Relaxed structures from a DFT study of Fe on Dy's site in Dy2O3 (Ia-3)

They can include metastable forms and reference structures, such as a clean host or a free molecule. Learned potentials proposed many of the starting structures, and made any amorphous part.

A periodic cell (Dy31FeO48, charge +3), relaxed in r2SCAN with forces of up to 0.28 eV/Å left:
80
Lattice="0 0 -10.5989 0 10.5989 0 10.5989 0 0" pbc="T T T"
Dy 7.955 2.336 -10.593
Dy 5.312 5.273 -10.597
Dy 7.985 7.616 -10.594
Dy 2.706 8.305 -10.584
O 6.795 3.929 -9.532
O 1.506 6.731 -9.525
O 9.202 9.238 -9.542
O 9.543 1.507 -9.228
O 1.033 3.847 -9.239
O 6.33 6.826 -9.235
O 4.22 9.24 -9.17
O 3.401 1.126 -9.147
O 6.64 1.051 -9.099
O 3.926 4.141 -9.083
O 9.238 6.371 -9.079
O 1.592 9.708 -8.894
Dy 0.01 7.929 -8.253
Dy 5.334 2.634 -8.209
Dy 2.319 5.297 -7.95
Dy 7.625 5.298 -7.949
Fe 2.853 10.597 -7.949
Dy 8.31 10.597 -7.947
Dy 5.33 7.959 -7.685
Dy 0.009 2.667 -7.642
O 1.592 0.889 -7.006
O 9.238 4.227 -6.819
O 3.926 6.444 -6.812
O 3.396 9.463 -6.752
O 6.639 9.541 -6.798
O 4.224 1.363 -6.719
O 6.335 3.771 -6.661
O 1.034 6.747 -6.658
O 9.544 9.089 -6.668
O 9.202 1.359 -6.352
O 1.507 3.865 -6.374
O 6.794 6.667 -6.365
Dy 5.377 0.047 -5.286
Dy 2.705 2.29 -5.313
Dy 7.987 2.981 -5.302
Dy 0 5.266 -5.295
Dy 5.313 5.32 -5.298
Dy 2.586 7.565 -5.288
Dy 7.955 8.26 -5.302
Dy 0.012 10.54 -5.292
O 6.811 1.352 -4.289
O 3.818 3.917 -4.271
O 1.556 9.22 -4.257
O 9.133 6.668 -4.245
O 1.078 1.48 -3.987
O 9.56 3.788 -3.925
O 4.249 6.816 -3.942
O 6.362 9.111 -3.924
O 3.969 1.034 -3.821
O 6.683 4.253 -3.822
O 1.401 6.343 -3.825
O 9.277 9.562 -3.812
Dy 5.313 2.662 -2.986
Dy 0.019 7.939 -2.959
Dy 3.018 5.298 -2.648
Dy 8.293 5.299 -2.649
Dy 2.355 10.597 -2.649
Dy 7.639 10.597 -2.649
Dy 0.018 2.655 -2.338
Dy 5.312 7.935 -2.312
O 9.277 1.035 -1.484
O 1.4 4.252 -1.475
O 6.682 6.343 -1.474
O 3.968 9.562 -1.473
O 6.36 1.485 -1.373
O 4.249 3.779 -1.356
O 9.559 6.81 -1.37
O 1.079 9.115 -1.309
O 9.132 3.929 -1.051
O 1.556 1.375 -1.041
O 3.818 6.678 -1.026
O 6.811 9.245 -1.008
Dy 0.01 0.056 -0.004
Dy 2.585 3.032 -0.012
Dy 0.001 5.329 -0.005
Dy 5.377 10.551 -0.014

A periodic cell (Dy31FeO48, charge +3, atomic moments summing to 2.1 μB), relaxed in r2SCAN with forces of up to 0.21 eV/Å left:
80
Lattice="0 0 -10.5989 0 10.5989 0 10.5989 0 0" pbc="T T T"
Dy 5.323 0.018 -10.597
Dy 0.029 0.074 -10.583
Dy 2.598 3.008 -10.587
Dy 7.96 7.642 -10.582
Dy 2.687 8.334 -10.552
O 6.778 3.938 -9.546
O 1.5 6.735 -9.533
O 9.206 9.252 -9.545
O 3.469 1.223 -9.294
O 9.542 1.513 -9.228
O 1.025 3.848 -9.242
O 6.294 6.854 -9.228
O 6.647 1.063 -9.109
O 3.917 4.203 -9.104
O 9.22 6.383 -9.076
O 4.198 9.322 -9.087
O 1.626 9.721 -8.9
Dy 5.29 2.639 -8.275
Dy 0.022 7.947 -8.256
Dy 2.31 5.303 -7.954
Dy 7.61 5.299 -7.952
Dy 8.298 0.002 -7.948
Fe 2.997 10.596 -7.949
Dy 0.021 2.652 -7.645
Dy 5.285 7.959 -7.626
O 1.624 0.879 -7.001
O 4.193 1.269 -6.825
O 9.221 4.218 -6.825
O 3.916 6.391 -6.796
O 6.645 9.534 -6.8
O 6.294 3.744 -6.67
O 1.023 6.75 -6.659
O 9.541 9.087 -6.674
O 3.463 9.374 -6.61
O 9.208 1.349 -6.354
O 1.503 3.865 -6.372
O 6.781 6.661 -6.357
Dy 2.683 2.26 -5.349
Dy 7.963 2.958 -5.32
Dy 5.295 5.305 -5.302
Dy 10.59 5.262 -5.305
Dy 2.595 7.594 -5.317
Dy 7.949 8.267 -5.306
Dy 0.028 10.523 -5.318
Dy 5.329 10.58 -5.308
O 6.773 1.334 -4.303
O 3.796 3.9 -4.281
O 9.119 6.666 -4.246
O 1.522 9.205 -4.215
O 1.069 1.49 -4.009
O 3.94 1.025 -3.853
O 9.537 3.786 -3.939
O 4.236 6.815 -3.939
O 6.339 9.101 -3.928
O 6.669 4.241 -3.822
O 1.38 6.342 -3.819
O 9.258 9.558 -3.82
Dy 5.297 2.651 -3.002
Dy 0.002 7.943 -2.96
Dy 2.335 0 -2.655
Dy 7.623 0 -2.653
Dy 3 5.3 -2.652
Dy 8.274 5.3 -2.651
Dy 10.596 2.658 -2.349
Dy 5.297 7.948 -2.3
O 9.261 1.038 -1.483
O 1.381 4.252 -1.485
O 6.673 6.362 -1.481
O 3.938 9.574 -1.456
O 6.342 1.5 -1.377
O 4.239 3.788 -1.366
O 9.538 6.818 -1.365
O 1.068 9.108 -1.292
O 1.525 1.392 -1.084
O 9.12 3.937 -1.057
O 3.799 6.7 -1.027
O 6.775 9.267 -1.003
Dy 7.95 2.336 0.001
Dy 5.297 5.299 -0.002
Dy 10.587 5.338 0

A periodic cell (Dy31FeO48, charge +3, atomic moments summing to 3.8 μB), relaxed in r2SCAN with forces of up to 0.24 eV/Å left:
80
Lattice="0 0 -10.5989 0 10.5989 0 10.5989 0 0" pbc="T T T"
Dy 2.591 3.005 -10.596
Dy 7.954 7.639 -10.588
Dy 2.692 8.314 -10.593
O 6.772 3.939 -9.55
O 1.494 6.77 -9.522
O 9.223 9.246 -9.541
O 3.553 1.224 -9.323
O 9.544 1.51 -9.24
O 1.02 3.862 -9.246
O 6.273 6.862 -9.237
O 6.658 1.06 -9.113
O 3.91 4.208 -9.109
O 9.202 6.368 -9.076
O 4.179 9.343 -9.062
O 1.648 9.772 -8.794
Dy 5.298 2.654 -8.302
Dy 10.575 7.906 -8.239
Dy 2.307 5.299 -7.952
Dy 7.592 5.301 -7.951
Dy 8.304 10.597 -7.951
Fe 3.15 0.003 -7.948
Dy 10.577 2.693 -7.665
Dy 5.296 7.944 -7.602
O 1.645 0.831 -7.106
O 4.182 1.256 -6.84
O 9.201 4.232 -6.825
O 3.908 6.388 -6.792
O 6.655 9.536 -6.794
O 6.276 3.738 -6.668
O 1.02 6.738 -6.659
O 9.548 9.09 -6.662
O 3.552 9.377 -6.576
O 9.221 1.354 -6.361
O 1.492 3.831 -6.383
O 6.769 6.66 -6.355
Dy 2.689 2.284 -5.315
Dy 7.955 2.962 -5.314
Dy 5.29 5.307 -5.296
Dy 10.582 5.265 -5.29
Dy 2.591 7.596 -5.304
Dy 7.953 8.254 -5.296
Dy -0.001 10.515 -5.272
Dy 5.334 10.562 -5.284
O 6.78 1.335 -4.299
O 3.778 3.892 -4.281
O 9.118 6.661 -4.244
O 1.515 9.211 -4.21
O 1.075 1.497 -4.03
O 3.944 1.028 -3.855
O 9.528 3.784 -3.939
O 4.235 6.809 -3.937
O 6.344 9.095 -3.929
O 6.658 4.239 -3.822
O 1.375 6.334 -3.825
O 9.251 9.553 -3.807
Dy 5.299 2.652 -2.996
Dy 0.008 7.928 -2.954
Dy 2.338 0 -2.653
Dy 7.619 0 -2.653
Dy 2.984 5.3 -2.652
Dy 8.265 5.299 -2.651
Dy 0.006 2.67 -2.349
Dy 5.298 7.947 -2.311
O 9.251 1.044 -1.496
O 1.375 4.262 -1.484
O 6.657 6.361 -1.483
O 3.945 9.571 -1.45
O 6.341 1.503 -1.378
O 4.234 3.79 -1.369
O 9.526 6.815 -1.364
O 1.074 9.101 -1.271
O 1.517 1.388 -1.091
O 9.12 3.938 -1.057
O 3.782 6.708 -1.021
O 6.782 9.264 -1.008
Dy 5.335 0.035 -0.019
Dy 10.598 0.086 -0.031
Dy 7.952 2.343 -0.01
Dy 5.29 5.292 -0.008
Dy 10.585 5.336 -0.017

A periodic cell (Dy31FeO48, charge -3, atomic moments summing to 2.3 μB), relaxed in r2SCAN with forces of up to 0.16 eV/Å left:
80
Lattice="0 0 -10.5989 0 10.5989 0 10.5989 0 0" pbc="T T T"
Dy 2.662 2.973 -10.586
Dy 5.299 5.312 -10.572
Dy 7.96 7.617 -10.58
Dy 0.056 0.083 -10.514
Dy 5.271 10.562 -10.546
O 3.985 1.506 -9.779
O 6.78 3.925 -9.56
O 1.518 6.641 -9.579
O 9.126 9.243 -9.555
O 4.432 8.863 -9.416
O 9.434 1.599 -9.25
O 1.439 9.394 -9.255
O 1.033 3.829 -9.232
O 6.405 6.756 -9.211
O 6.681 1.01 -9.096
O 3.918 4.28 -9.095
O 9.259 6.346 -9.099
Dy 5.255 2.581 -8.303
Dy 0.036 7.982 -8.248
Fe 1.655 0.002 -7.953
Dy 8.312 -0.001 -7.951
Dy 2.301 5.299 -7.952
Dy 7.614 5.3 -7.952
Dy 0.032 2.618 -7.654
Dy 5.254 8.017 -7.6
O 9.258 4.255 -6.803
O 3.918 6.317 -6.808
O 6.68 9.588 -6.808
O 6.405 3.844 -6.691
O 1.034 6.768 -6.671
O 9.434 8.998 -6.651
O 1.44 1.206 -6.65
O 4.432 1.734 -6.487
O 9.125 1.356 -6.348
O 1.518 3.958 -6.325
O 6.781 6.674 -6.344
O 3.985 9.093 -6.125
Dy 5.271 0.036 -5.357
Dy 0.053 10.516 -5.39
Dy 2.711 2.334 -5.274
Dy 7.961 2.983 -5.323
Dy 0.009 5.293 -5.304
Dy 5.299 5.288 -5.33
Dy 2.663 7.625 -5.318
Dy 7.901 8.28 -5.281
O 6.84 1.393 -4.234
O 3.826 3.955 -4.223
O 9.093 6.662 -4.248
O 1.496 9.201 -4.229
O 1.035 1.47 -3.917
O 9.553 3.802 -3.933
O 4.272 6.777 -3.926
O 6.353 9.133 -3.906
O 3.932 1.062 -3.757
O 6.685 4.262 -3.814
O 1.364 6.338 -3.785
O 9.24 9.541 -3.816
Dy 5.32 2.638 -2.982
Dy 0.002 7.968 -2.983
Dy 2.292 0 -2.653
Dy 7.629 0.001 -2.653
Dy 3.003 5.3 -2.651
Dy 8.296 5.299 -2.651
Dy 0 2.631 -2.321
Dy 5.318 7.962 -2.321
O 9.239 1.058 -1.487
O 1.363 4.26 -1.52
O 6.685 6.338 -1.49
O 3.932 9.538 -1.546
O 6.353 1.466 -1.398
O 4.273 3.823 -1.377
O 9.553 6.798 -1.37
O 1.036 9.129 -1.388
O 1.497 1.398 -1.078
O 9.093 3.937 -1.054
O 3.825 6.644 -1.079
O 6.84 9.207 -1.072
Dy 7.902 2.319 -0.022
Dy 0.01 5.306 0
Dy 2.711 8.266 -0.03

A periodic cell (Dy31FeO48, charge -3, atomic moments summing to 3.5 μB), relaxed in r2SCAN with forces of up to 0.17 eV/Å left:
80
Lattice="0 0 -10.5989 0 10.5989 0 10.5989 0 0" pbc="T T T"
Dy 0.06 0.096 -10.552
Dy 2.637 2.954 -10.564
Dy 5.288 5.306 -10.575
Dy 7.956 7.621 -10.572
Dy 5.287 10.562 -10.553
O 4.032 1.527 -9.824
O 6.781 3.925 -9.562
O 1.516 6.66 -9.571
O 9.132 9.249 -9.54
O 4.416 8.893 -9.393
O 1.382 9.41 -9.253
O 9.44 1.566 -9.243
O 1.013 3.869 -9.232
O 6.395 6.759 -9.212
O 6.685 1.015 -9.097
O 3.912 4.279 -9.094
O 9.252 6.347 -9.096
Dy 5.25 2.583 -8.312
Dy 0.036 7.964 -8.243
Fe 1.719 0.002 -7.954
Dy 8.29 0 -7.951
Dy 2.298 5.3 -7.952
Dy 7.605 5.3 -7.951
Dy 0.037 2.634 -7.662
Dy 5.25 8.014 -7.592
O 9.253 4.254 -6.807
O 3.913 6.319 -6.808
O 6.685 9.582 -6.806
O 6.395 3.84 -6.691
O 1.014 6.734 -6.671
O 9.445 9.034 -6.659
O 1.383 1.186 -6.649
O 4.415 1.705 -6.511
O 9.132 1.351 -6.362
O 1.516 3.941 -6.332
O 6.782 6.674 -6.34
O 4.031 9.071 -6.081
Dy 5.286 0.036 -5.351
Dy 2.71 2.321 -5.288
Dy 7.957 2.979 -5.33
Dy 0.009 5.282 -5.3
Dy 5.29 5.292 -5.327
Dy 2.641 7.641 -5.336
Dy 7.911 8.28 -5.286
Dy 0.059 10.506 -5.35
O 6.848 1.392 -4.234
O 3.816 3.946 -4.231
O 9.096 6.659 -4.248
O 1.501 9.199 -4.197
O 1.047 1.471 -3.922
O 9.543 3.796 -3.936
O 4.268 6.774 -3.923
O 6.373 9.127 -3.904
O 3.944 1.063 -3.763
O 6.681 4.261 -3.815
O 1.36 6.333 -3.788
O 9.247 9.532 -3.807
Dy 5.318 2.641 -2.976
Dy 0.009 7.958 -2.971
Dy 2.316 0 -2.653
Dy 7.634 0.001 -2.652
Dy 3.002 5.299 -2.65
Dy 8.288 5.3 -2.651
Dy 0.008 2.642 -2.333
Dy 5.318 7.958 -2.327
O 9.246 1.068 -1.497
O 1.359 4.265 -1.517
O 6.681 6.339 -1.488
O 3.944 9.536 -1.541
O 6.372 1.472 -1.401
O 4.267 3.824 -1.38
O 9.541 6.806 -1.368
O 1.048 9.127 -1.382
O 1.501 1.4 -1.113
O 9.095 3.941 -1.055
O 3.817 6.654 -1.072
O 6.849 9.207 -1.073
Dy 7.91 2.32 -0.017
Dy 0.008 5.319 -0.005
Dy 2.71 8.278 -0.016

A periodic cell (Dy31FeO48, charge -2, atomic moments summing to 3.1 μB), relaxed in r2SCAN with forces of up to 0.16 eV/Å left:
80
Lattice="0 0 -10.5989 0 10.5989 0 10.5989 0 0" pbc="T T T"
Dy 0.024 0.024 -10.582
Dy 5.277 -0.001 -10.556
Dy 0.003 5.311 -10.596
Dy 5.293 5.326 -10.589
Dy 7.957 7.62 -10.588
Dy 2.685 8.327 -10.564
O 3.984 1.534 -9.794
O 6.797 3.938 -9.574
O 1.51 6.685 -9.558
O 9.122 9.233 -9.553
O 4.405 8.939 -9.367
O 9.556 1.504 -9.227
O 1.039 3.812 -9.234
O 6.381 6.785 -9.209
O 6.709 1.036 -9.099
O 3.917 4.302 -9.104
O 9.253 6.349 -9.102
O 1.378 9.618 -9.093
Dy 5.26 2.607 -8.322
Dy 0.062 7.98 -8.248
Dy 2.289 5.292 -7.955
Dy 7.614 5.306 -7.952
Dy 8.298 10.595 -7.947
Dy 0.032 2.62 -7.609
Dy 5.268 7.992 -7.626
Fe 2.403 9.953 -7.49
O 1.399 1.059 -6.806
O 9.243 4.236 -6.8
O 3.899 6.362 -6.811
O 6.661 9.566 -6.805
O 6.383 3.859 -6.699
O 0.974 6.692 -6.665
O 9.498 9.07 -6.675
O 4.431 1.711 -6.525
O 9.118 1.355 -6.349
O 1.501 3.913 -6.34
O 6.782 6.684 -6.344
O 3.784 9.277 -6.313
Dy 5.284 0.06 -5.356
Dy 2.58 7.63 -5.366
Dy 0.091 10.532 -5.374
Dy 2.68 2.287 -5.347
Dy 7.934 2.985 -5.331
Dy 5.281 5.301 -5.33
Dy 10.587 5.263 -5.285
Dy 7.926 8.292 -5.293
O 6.802 1.388 -4.259
O 3.787 3.946 -4.256
O 9.085 6.657 -4.245
O 1.503 9.203 -4.179
O 4.244 6.824 -3.956
O 1.04 1.474 -3.937
O 9.518 3.78 -3.922
O 6.339 9.127 -3.937
O 3.924 1.045 -3.785
O 6.657 4.266 -3.819
O 1.352 6.35 -3.817
O 9.238 9.541 -3.813
Dy 5.293 2.654 -2.995
Dy 10.59 7.956 -2.977
Dy 7.616 0.008 -2.665
Dy 2.994 5.331 -2.672
Dy 2.306 0.01 -2.639
Dy 8.273 5.293 -2.647
Dy 0.004 2.64 -2.324
Dy 5.293 7.977 -2.322
O 9.239 1.048 -1.495
O 1.36 4.28 -1.534
O 6.666 6.354 -1.498
O 3.926 9.565 -1.515
O 6.379 1.508 -1.4
O 4.266 3.859 -1.401
O 9.543 6.791 -1.37
O 1.03 9.114 -1.347
O 1.486 1.399 -1.056
O 3.794 6.695 -1.059
O 6.833 9.222 -1.083
O 9.107 3.93 -1.045
Dy 7.941 2.307 -0.004
Dy 2.677 3.007 -0.017

A periodic cell (Dy31FeO48, atomic moments summing to 4.9 μB), relaxed in r2SCAN with forces of up to 0.23 eV/Å left:
80
Lattice="0 0 -10.5989 0 10.5989 0 10.5989 0 0" pbc="T T T"
Dy 0.03 0.031 -10.578
Dy 5.269 0.001 -10.565
Dy 2.638 2.968 -10.574
Dy 5.298 5.289 -10.596
Dy 7.951 7.618 -10.594
Dy 2.664 8.312 -10.579
O 6.794 3.931 -9.554
O 9.144 9.237 -9.554
O 1.498 6.691 -9.548
O 3.68 1.275 -9.408
O 9.548 1.505 -9.224
O 1.04 3.813 -9.234
O 6.332 6.809 -9.229
O 4.241 9.121 -9.223
O 6.66 1.047 -9.101
O 3.921 4.23 -9.098
O 9.233 6.364 -9.094
O 1.47 9.633 -9.025
Dy 5.274 2.622 -8.261
Dy 0.026 7.966 -8.284
Dy 8.294 0.001 -7.951
Dy 2.308 5.298 -7.951
Fe 2.943 10.557 -7.984
Dy 7.607 5.302 -7.949
Dy 0.037 2.625 -7.619
Dy 5.273 7.981 -7.633
O 1.484 0.963 -6.884
O 9.238 4.235 -6.813
O 3.921 6.37 -6.805
O 6.66 9.554 -6.801
O 6.347 3.804 -6.676
O 1.039 6.786 -6.672
O 9.549 9.095 -6.682
O 4.306 1.531 -6.631
O 3.673 9.325 -6.496
O 9.148 1.361 -6.351
O 1.503 3.909 -6.355
O 6.788 6.674 -6.347
Dy 5.269 0.01 -5.34
Dy 2.675 2.281 -5.335
Dy 7.953 2.98 -5.312
Dy 5.296 5.306 -5.307
Dy 10.598 5.289 -5.304
Dy 2.636 7.629 -5.326
Dy 7.941 8.293 -5.303
Dy 0.045 10.569 -5.336
O 6.786 1.362 -4.272
O 3.799 3.925 -4.256
O 9.105 6.671 -4.257
O 1.506 9.216 -4.239
O 1.042 1.486 -3.961
O 9.549 3.8 -3.934
O 4.244 6.815 -3.942
O 6.336 9.101 -3.929
O 3.922 1.031 -3.806
O 6.67 4.251 -3.813
O 1.374 6.347 -3.817
O 9.236 9.559 -3.817
Dy 5.293 2.643 -3.002
Dy 10.597 7.952 -2.987
Dy 2.306 0 -2.652
Dy 2.987 5.299 -2.652
Dy 8.286 5.298 -2.654
Dy 7.599 10.597 -2.653
Dy 0 2.646 -2.322
Dy 5.291 7.955 -2.304
O 9.234 1.04 -1.488
O 1.374 4.249 -1.488
O 6.67 6.348 -1.494
O 3.922 9.565 -1.487
O 6.329 1.494 -1.369
O 4.245 3.783 -1.36
O 9.547 6.799 -1.373
O 1.038 9.11 -1.342
O 1.504 1.38 -1.063
O 9.106 3.927 -1.05
O 3.8 6.675 -1.041
O 6.778 9.236 -1.024
Dy 7.939 2.31 -0.001
Dy 10.597 5.307 -0.003

A periodic cell (Dy31FeO48, charge +2, atomic moments summing to 3 μB), relaxed in r2SCAN with forces of up to 0.12 eV/Å left:
80
Lattice="0 0 -10.5989 0 10.5989 0 10.5989 0 0" pbc="T T T"
Dy 0.039 0.075 -10.59
Dy 2.595 3.004 -10.593
Dy 7.964 7.636 -10.587
Dy 2.679 8.339 -10.563
O 6.777 3.937 -9.547
O 1.501 6.732 -9.535
O 9.205 9.252 -9.547
O 3.5 1.238 -9.313
O 9.546 1.51 -9.225
O 1.023 3.843 -9.239
O 6.286 6.86 -9.234
O 6.648 1.061 -9.108
O 3.914 4.208 -9.104
O 9.214 6.38 -9.076
O 4.193 9.347 -9.072
O 1.619 9.716 -8.918
Dy 5.288 2.642 -8.284
Dy 0.026 7.947 -8.263
Fe 3.033 0.001 -7.952
Dy 8.299 0 -7.95
Dy 2.306 5.3 -7.952
Dy 7.602 5.299 -7.952
Dy 0.026 2.651 -7.641
Dy 5.285 7.955 -7.618
O 1.612 0.89 -6.979
O 4.19 1.25 -6.833
O 9.213 4.221 -6.824
O 3.913 6.39 -6.798
O 6.646 9.535 -6.798
O 6.287 3.74 -6.668
O 1.022 6.756 -6.664
O 9.547 9.089 -6.678
O 3.493 9.363 -6.594
O 9.204 1.347 -6.354
O 1.5 3.868 -6.37
O 6.777 6.662 -6.358
Dy 2.677 2.261 -5.341
Dy 7.964 2.963 -5.315
Dy 5.288 5.304 -5.297
Dy 10.591 5.268 -5.295
Dy 2.594 7.595 -5.31
Dy 7.957 8.266 -5.302
Dy 0.04 10.525 -5.314
Dy 5.327 10.573 -5.294
O 6.775 1.335 -4.302
O 3.795 3.903 -4.28
O 9.117 6.666 -4.249
O 1.521 9.206 -4.214
O 1.067 1.49 -4.012
O 3.941 1.023 -3.854
O 9.536 3.786 -3.939
O 4.239 6.816 -3.939
O 6.343 9.096 -3.926
O 6.669 4.241 -3.822
O 1.374 6.338 -3.821
O 9.255 9.557 -3.82
Dy 5.292 2.656 -3.006
Dy 0.008 7.939 -2.96
Dy 2.326 0 -2.652
Dy 7.627 0 -2.653
Dy 2.99 5.3 -2.651
Dy 8.279 5.299 -2.652
Dy 0.006 2.659 -2.343
Dy 5.292 7.943 -2.299
O 9.256 1.039 -1.482
O 1.372 4.261 -1.484
O 6.67 6.359 -1.483
O 3.941 9.576 -1.452
O 6.343 1.505 -1.379
O 4.239 3.784 -1.365
O 9.535 6.813 -1.364
O 1.068 9.109 -1.29
O 1.52 1.393 -1.09
O 9.117 3.933 -1.054
O 3.796 6.698 -1.023
O 6.778 9.264 -1.004
Dy 5.327 0.026 -0.012
Dy 7.956 2.332 -0.003
Dy 5.288 5.295 -0.007
Dy 10.591 5.331 -0.009

A periodic cell (Dy31FeO48, charge +2, atomic moments summing to 4.8 μB), relaxed in r2SCAN with forces of up to 0.28 eV/Å left:
80
Lattice="0 0 -10.5989 0 10.5989 0 10.5989 0 0" pbc="T T T"
Dy 0.015 0.066 -10.589
Dy 2.6 3.002 -10.594
Dy 7.962 7.627 -10.593
Dy 2.686 8.316 -10.579
O 6.779 3.936 -9.552
O 1.5 6.746 -9.528
O 9.175 9.245 -9.547
O 3.63 1.213 -9.333
O 9.53 1.512 -9.234
O 1.028 3.838 -9.239
O 6.309 6.832 -9.234
O 6.652 1.056 -9.114
O 3.914 4.209 -9.105
O 9.219 6.368 -9.084
O 4.224 9.237 -9.145
O 1.519 9.74 -8.877
Dy 5.308 2.658 -8.294
Dy -0.001 7.951 -8.25
Fe 3.287 0.005 -7.952
Dy 2.301 5.3 -7.95
Dy 7.606 5.3 -7.951
Dy 8.286 10.597 -7.951
Dy 10.587 2.651 -7.647
Dy 5.303 7.937 -7.621
O 1.456 0.909 -6.967
O 4.197 1.322 -6.798
O 9.21 4.237 -6.808
O 3.911 6.386 -6.796
O 6.65 9.536 -6.795
O 6.298 3.755 -6.669
O 1.028 6.763 -6.662
O 9.532 9.088 -6.668
O 3.626 9.381 -6.58
O 9.145 1.356 -6.353
O 1.494 3.864 -6.373
O 6.779 6.656 -6.35
Dy 2.666 2.274 -5.336
Dy 7.955 2.976 -5.304
Dy 5.291 5.304 -5.299
Dy 10.588 5.272 -5.297
Dy 2.599 7.602 -5.308
Dy 7.952 8.263 -5.293
Dy 0.004 10.546 -5.313
Dy 5.328 10.578 -5.285
O 6.775 1.347 -4.285
O 3.776 3.894 -4.286
O 9.118 6.664 -4.246
O 1.514 9.219 -4.234
O 1.059 1.494 -4.004
O 3.932 1.029 -3.85
O 9.539 3.792 -3.93
O 4.235 6.809 -3.94
O 6.334 9.099 -3.93
O 6.655 4.247 -3.812
O 1.382 6.346 -3.825
O 9.239 9.546 -3.806
Dy 5.29 2.651 -3
Dy 0.004 7.945 -2.966
Dy 2.321 0.001 -2.655
Dy 7.624 0.001 -2.652
Dy 2.986 5.298 -2.655
Dy 8.275 5.298 -2.65
Dy 0.004 2.66 -2.334
Dy 5.297 7.945 -2.31
O 9.247 1.048 -1.492
O 1.382 4.257 -1.477
O 6.66 6.353 -1.488
O 3.938 9.569 -1.474
O 6.335 1.499 -1.381
O 4.235 3.789 -1.366
O 9.54 6.809 -1.369
O 1.064 9.111 -1.291
O 1.52 1.386 -1.072
O 9.12 3.937 -1.049
O 3.783 6.702 -1.023
O 6.784 9.25 -1.023
Dy 5.328 0.01 -0.021
Dy 7.949 2.331 -0.015
Dy 5.296 5.292 -0.007
Dy 10.591 5.331 -0.004

A periodic cell (Dy31FeO48, charge +1, atomic moments summing to 3.9 μB), relaxed in r2SCAN with forces of up to 0.12 eV/Å left:
80
Lattice="0 0 -10.5989 0 10.5989 0 10.5989 0 0" pbc="T T T"
Dy 2.62 2.979 -10.551
Fe 10.534 0.077 -10.529
Dy 7.941 2.278 -10.548
O 9.273 9.406 -9.793
O 3.803 1.385 -9.566
O 6.789 3.93 -9.555
O 1.465 6.726 -9.569
O 6.333 6.827 -9.259
O 1.199 9.824 -9.336
O 9.618 1.458 -9.244
O 1.02 3.839 -9.223
O 4.158 9.128 -9.236
O 6.667 1.043 -9.096
O 3.884 4.248 -9.118
O 9.214 6.443 -9.119
Dy 0.004 8.002 -8.363
Dy 5.291 2.663 -8.292
Dy 8.308 0.019 -7.97
Dy 2.956 0.051 -7.969
Dy 7.593 5.329 -7.957
Dy 2.278 5.325 -7.948
Dy 0.002 2.657 -7.61
Dy 5.256 7.968 -7.632
O 1.349 1.043 -6.774
O 9.209 4.258 -6.815
O 3.901 6.352 -6.806
O 6.658 9.562 -6.823
O 4.212 1.498 -6.69
O 6.329 3.819 -6.685
O 1.007 6.832 -6.709
O 9.535 9.118 -6.745
O 9.079 1.371 -6.379
O 6.756 6.685 -6.368
O 3.761 9.241 -6.368
O 1.484 3.93 -6.345
Dy 5.27 -0.001 -5.308
Dy 2.628 2.297 -5.27
Dy 7.922 2.984 -5.312
Dy 5.275 5.301 -5.307
Dy 10.575 5.301 -5.308
Dy 2.622 7.61 -5.31
Dy 7.926 8.29 -5.332
Dy 10.577 10.596 -5.301
O 3.791 3.915 -4.251
O 9.058 6.649 -4.278
O 1.474 9.233 -4.272
O 6.791 1.353 -4.246
O 1.012 1.476 -3.858
O 9.54 3.761 -3.912
O 4.221 6.786 -3.933
O 6.338 9.105 -3.925
O 3.895 1.031 -3.79
O 6.647 4.242 -3.815
O 1.346 6.33 -3.81
O 9.201 9.557 -3.833
Dy 5.289 2.633 -2.985
Dy 10.569 7.943 -3.002
Dy 2.963 5.274 -2.659
Dy 8.268 5.271 -2.668
Dy 7.603 10.549 -2.642
Dy 2.22 10.553 -2.625
Dy 5.262 7.94 -2.323
Dy 10.543 2.598 -2.249
O 1.341 4.154 -1.502
O 6.665 6.354 -1.496
O 3.91 9.575 -1.514
O 6.4 1.487 -1.373
O 4.219 3.771 -1.359
O 9.527 6.755 -1.396
O 1.048 9.041 -1.44
O 9.324 0.804 -1.267
O 3.771 6.669 -1.057
O 9.083 3.872 -1.041
O 6.753 9.217 -1.048
O 1.249 1.2 -0.783
Dy 7.936 7.624 -0.067
Dy 2.606 8.316 -0.077
Dy 5.277 5.297 -0.01
Dy 10.576 5.3 -0.013
Dy 5.277 10.598 -0.005
